LDA predicts that PdNiGeSi (Pm) (+3.6% shear strain between [100] and [010]) has a computed VBM–CBM gap of 0.00 eV. PBE predicts that orthorhombic LaScO3 has a volume per atom of 13.6 Å^3/atom. When it is measured, the volume is 13.31 Å³/atom (diffraction). HSE06 predicts that Zn3S2Se (No. 156) has a computed VBM–CBM gap of 2.82 eV. HSE06 predicts that an ultrathin sheet of SnPtTe4 has a computed lowest direct band-gap energy E_dir of 0.943 eV.